DFT results

Calculations on Pb2ZrSnO6 (lead zirconium tin oxide) [P4mm] with PBE yield an atomic volume of 14.8 Å3/atom. With r²SCAN, we obtain for Cu [Fm-3m] an atomic volume of 11.4 Å3/atom. Experiment gives it a volume of 11.50 Å³/atom (diffraction). Calculations on Rh2CdSn intermetallic [Fm-3m] (at a pressure of 7.5 GPa) with PBE yield an atomic volume of 16.1 Å3/atom. With r²SCAN, we obtain for ScAl2GaO6 (scandium aluminum gallium oxide) [R3] an atomic volume of 9.6 Å3/atom. Calculations on Ga2InAlP4 (gallium indium aluminum phosphide) [P3m1] (ordered P3m1 structure with 20% unlike-atom pairs) with PET-OMat-S (machine-learned potential) yield an atomic volume of 22.2 Å3/atom. With PBE, we obtain for MgZn2O3 (magnesium zinc oxide) [P3m1] ((0001)-plane biaxial strain: -0.75%) an atomic volume of 12.2 Å3/atom. With PBE, we obtain for Mo3P [I-42m] (+0.5% biaxial strain in the (001) plane) an atomic volume of 14.7 Å3/atom. Measurements on unstrained Mo3P (I-42m) find a volume of 14.46 Å³/atom (173 K, diffraction). With MACE-MPA-0 (machine-learned potential), we obtain for MnCoNi6 intermetallic [P4/mmm] an atomic volume of 11.2 Å3/atom. Calculations on MnFe2Ni3 intermetallic [Pmma] (under uniaxial strain of -0.75% in the [001] direction) with MEAM (force field) yield an atomic volume of 11.5 Å3/atom. Calculations on In4B4As3Sb5 [Pmm2] with PBEsol yield an atomic volume of 23.4 Å3/atom. With MACE-MPA-0 (machine-learned potential), we obtain for Ga3AlN4 (gallium aluminum nitride) [Pm] (at a pressure of 20 GPa) an atomic volume of 10.4 Å3/atom. Calculations on face-centered cubic Pd with PBE+rVV10L yield an atomic volume of 15.1 Å3/atom. Experiment gives it a volume of 14.75 Å³/atom (diffraction).